Calculated properties

In the lab, Co2Si (Pnma) shows a volume of 10.89 Å³/atom (diffraction). Within HSEsol, orthorhombic Co₂Si is found to have a volume per atom of 10.5 Å³/atom. When GaTe (C2/m) is measured, the band gap is 1.66 eV (layered, 300 K). Within HSE06, monoclinic GaTe (using the r2SCAN-rVV10 relaxed structure) is found to have a calculated energy band gap of 1.68 eV.